crystal  symmetry  case  experimental value  functional  remark  result
orthorhombic CdTiH3F3  Pmmm, orthorhombic  [010] axis strained uniaxially by -2.4%  -  SevenNet-0 (machine-learned potential)  -  mean atomic volume 18 A^3/atom
monoclinic PtCuAl2  P2/m, monoclinic  (001)-plane biaxial strain: -1.5%  -  EAM (force field)  doubtful: it relaxed to a cell whose proportions differ from the given one's by over 8%  mean atomic volume 14 A^3/atom
monoclinic Y3Sc2InN6  P2/m, monoclinic  +1.5% strain along the [100] axis, no transverse cell relaxation  -  DFT-PBEsol  -  mean distance to the closest neighbouring atom 2.329 Å; min. Sc–1NN distance 2.299 Å; longest Sc–neighbour distance in the first coordination sphere 2.395 Å
monoclinic Ru2PdNiSi8  P2/m, monoclinic  -  -  PET-OMat-S (machine-learned potential)  -  minimum optical phonon frequency ω_min at the Γ point (imaginary modes negative) 44.01 cm⁻¹
trigonal WMoN2  P-3m1, trigonal  -  -  DFT-PBEsol  -  density 12.92 g cm⁻³; mean distance to the closest neighbouring atom 2.166 Å; unit-cell parameter a 2.830 Å; lattice parameter c 5.701 Å; mean W-site bond distance (CN = 6) 2.164 Å
trigonal HfSSe  P3m1, trigonal  -  -  rev-vdW-DF2  -  unit-cell parameter a 3.673 Å; lattice parameter c 6.005 Å; density 6.854 g cm⁻³; mean distance to the closest neighbouring atom 2.586 Å
InGaPSb  Cm  -0.8% uniaxial strain along [001]  -  DFT-PBEsol  -  calculated band gap 0.0 eV
rocksalt niobium(IV) carbide  -  -  volume 11.16 Å³/atom (diffraction)  SevenNet-0 (machine-learned potential)  -  mean atomic volume 11 A^3/atom